1. Ga2STe2 in Imm2: DFT-r2SCAN computed electronic band gap 1.85 eV
2. MgCaTe2 in P4/mmm: HISS computed electronic band gap 1.12 eV
3. Sr3SiO5 in P-43m, on the lattice of Ba3SiO5: M05 computed electronic band gap 5.18 eV
4. CaPd3ZnAl in P2/m, on the lattice of CaNi3ZnAl: r²SCAN+rVV10 computed electronic band gap 0.00 eV
5. h-BN, at 4 GPa: DD-RSH-CAM computed electronic band gap 6.43 eV; vs observed: BN (hexagonal, P63/mmc) at ambient pressure: band gap 5.9 eV (direct)
6. Ba2TcH7 in Cm: DFT-HSE06 computed electronic band gap 2.67 eV
7. 2H-WSe2, -0.5% uniaxial strain along [11-20]: DFT (LDA) computed electronic band gap 0.93 eV; vs observed: unstrained WSe2 (2H, P63/mmc): band gap 1.2 eV
8. SnPb3Cl8 in Cm: TM computed electronic band gap 3.03 eV
9. RaIn2Br6 in R3: r²SCAN+D3(BJ) computed electronic band gap 2.97 eV
10. Y3PtZn2 in P-3m1, on the lattice of Sc3PtZn2: DFT-r2SCAN computed electronic band gap 0.00 eV
11. ordered In0.6Ga0.4P0.4Sb0.6 in R3m, -1% uniaxial strain along [0001]: r²SCAN+D4 computed electronic band gap 0.00 eV
12. hexagonal LiO, +4.5% shear strain between [0001] and [11-20]: PBE0 computed electronic band gap 5.13 eV; vs observed: unstrained LiO (P63/mmc): optical gap 3.0 eV (powder, 295 K, UV/Vis diffuse reflectance)
13. TlCdBiCl6 in P312: GW (G₀W₀@PBEsol) computed electronic band gap 5.17 eV
14. ordered CaS0.5Se0.5 in R-3m, +0.75% uniaxial strain along [0001]: DD-PBE0 computed electronic band gap 3.34 eV
15. AgRhS2 in R-3m: DFT-r2SCAN computed electronic band gap 0.91 eV
16. Pd3Sn in I4/mmm: DFT-HSE06 computed electronic band gap 0.00 eV
17. Ba2Ni2SnSbGe4 in Amm2, on the lattice of Ba2Pt2SnSbGe4: DFT-HSE06 computed electronic band gap 0.00 eV
18. AgCuAlGaTe4 in I-4: DFT-HSE06 computed electronic band gap 0.96 eV
19. Ga3NPSb in P3m1: DFT-HSE06 computed electronic band gap 0.00 eV
20. ordered Sc0.8In0.2N in Immm: DFT-HSE06 computed electronic band gap 1.66 eV
21. TiSn3S3Se5 in P3m1: HSE06+D3(BJ) computed electronic band gap 1.00 eV
22. B2PAs in P-4m2, -1.2% uniaxial strain along [100]: DFT-HSE06 computed electronic band gap 1.67 eV
23. Sn3Pt2S8Se2 in P3m1, -1.5% uniaxial strain along [11-20]: DFT (LDA) (remark: doubtful: it relaxed to a cell whose proportions differ from the given one's by over 8%) computed electronic band gap 0.00 eV
24. Zr2MoAu in P4/mmm, +0.75% shear strain between [100] and [001]: DFT-HSE06 computed electronic band gap 0.00 eV
25. Sr2OIBr in Ima2, -1.5% biaxial strain in the (100) plane: DFT-HSE06 computed electronic band gap 4.80 eV
26. ordered Ti0.5Hf0.5CuGe2 in P4mm, on the lattice of TiTaCu2Ge4: DFT-PBEsol computed electronic band gap 0.00 eV
27. ordered K0.5Li0.5CuBr2 in I222: DFT-HSE06 computed electronic band gap 3.44 eV
28. Pt3AuAl8 in Pm-3m: r²SCAN+rVV10 computed electronic band gap 0.00 eV
29. SrCd2O3 in Cmmm: DFT-HSE06 computed electronic band gap 0.90 eV
30. VCrPt4 in Pmmm: DFT-HSE06 computed electronic band gap 0.00 eV
31. Ba3STe2 in I4/mmm: DD-r²SCANH computed electronic band gap 2.85 eV
32. Li2HfO3 in C2/m: DFT-HSE06 computed electronic band gap 6.36 eV